First-principles data

CdCN2 [R-3m] (-0.75% uniaxial strain along [11-20]) was studied in DFT-PBEsol (remark: without LO-TO splitting), where its ω_max(Γ) equals 2020 cm⁻¹. In the lab, Mg2FeH6 (Fm-3m) shows a volume of 7.38 Å³/atom (diffraction). Within DFT-PBEsol, the magnesium iron hydride Mg2FeH6 [Fm-3m] is found to have a volume per atom of 7.1 Å^3/atom. NaLiZnGeSe4 [Pc] was studied in DFT-r2SCAN, where its volume per atom equals 25.6 Å^3/atom. Ta2CoAl3 intermetallic [R-3m] was studied in DFT-HSE06, where its lowest optical phonon frequency at Γ (imaginary shown as negative) equals 113.2 cm⁻¹.